1. Cd₅ZnSSe₅ (Cm, No. 8), +1.2% uniaxial strain along [010]: r2SCAN computed smallest direct gap 1.139 eV
2. ordered BaZr₀.₅Ti₀.₅O₃ (P4mm, No. 99): rev-vdW-DF2 computed smallest direct gap 2.451 eV
3. Sn₃ZrS₄Se₄ (P3̄m1, No. 164): HSE06@PBE computed smallest direct gap 1.754 eV
4. ordered Mg₀.₂₅Zn₀.₇₅S₀.₅Se₀.₅ (Pm, No. 6), +1.2% shear strain between [001] and [100]: PBE computed smallest direct gap 1.599 eV
5. alpha-cristobalite-like carbon dioxide, -1.2% biaxial strain in the (001) plane: HSE06@PBE computed smallest direct gap 9.219 eV
6. SrMgTi₂O₆ (P4mm, No. 99): r2SCAN computed smallest direct gap 2.800 eV
7. SrMgSe₂ (R3̄m, No. 166), -1.5% biaxial strain in the (0001) plane: HSE06@PBE computed smallest direct gap 3.479 eV
8. ordered Ge₁.₅Si₁.₅N₄ (R3, No. 146), -2.4% biaxial strain in the (0001) plane: PBE computed smallest direct gap 3.192 eV
9. NaAuClI (Pmm2): PBEsol computed smallest direct gap 1.184 eV
10. InAl₂As₃ (P3m1, No. 156), -3% biaxial strain in the (0001) plane, other dimensions held: PBEsol computed smallest direct gap 0.987 eV
11. HfZrTiSiO₈ (I4̄m2, No. 119), +2% biaxial strain in the (110) plane: GW (G0W0@PBE) computed smallest direct gap 5.666 eV
12. antimony telluride (Sb₂Te₃), two-dimensional (2D) nanosheet: LAK computed smallest direct gap 0.948 eV
13. ordered W₀.₂₅Mo₀.₇₅Se₀.₅Te₁.₅ (P3m1, No. 156): r2SCAN computed smallest direct gap 0.753 eV
14. MgCd₃Zn₃Se₇ (R3m, No. 160): PBEsol computed smallest direct gap 0.768 eV
15. barium monoferrite (BaFe₂S₄) (I4/m, No. 87), +2.4% biaxial strain in the (001) plane, other dimensions held: r2SCAN computed smallest direct gap 1.562 eV
16. LaLuO3 (P3m1), +2% uniaxial strain along [0001]: PBE0@PBE computed smallest direct gap 6.942 eV; vs measured: unstrained LaLuO3 (perovskite, Pnma): optical gap 5.6 eV
17. CaFCl (P6₃/mmc, No. 194), -1% biaxial strain in the (11-20) plane: HSE06@PBE computed smallest direct gap 7.194 eV
18. ordered InTe₀.₂₅Se₀.₃₇₅S₀.₃₇₅ (Pm, No. 6): HSE06@PBE computed smallest direct gap 1.063 eV
19. Ga5AlN6 (Cm), -1.2% uniaxial strain along [010]: HSE06@PBE computed smallest direct gap 3.291 eV
20. LiNbO3 (R3m): PBE0@PBE computed smallest direct gap 6.297 eV; vs measured: LiNbO3 (R3c): smallest direct gap 4.12 eV (optical absorption)
21. tantalum pentoxide (Ta₂O₅) (Cmmm, No. 65), +1% biaxial strain in the (100) plane: rVV10 computed smallest direct gap 2.803 eV; vs measured: unstrained Ta2O5 (Amm2): band gap 4.0 eV (powder, diffuse reflectance)
22. Cd₂PI (R3m, No. 160): PBE+D3(BJ) computed smallest direct gap 0.239 eV
23. cadmium dolomite (Mg₀.₅Cd₀.₅CO₃), -1.5% biaxial strain in the (0001) plane: HSE06@PBE computed smallest direct gap 6.264 eV
24. W3MoS4Se4 (Pm), +1.5% uniaxial strain along [010]: HSE06@PBE computed smallest direct gap 1.706 eV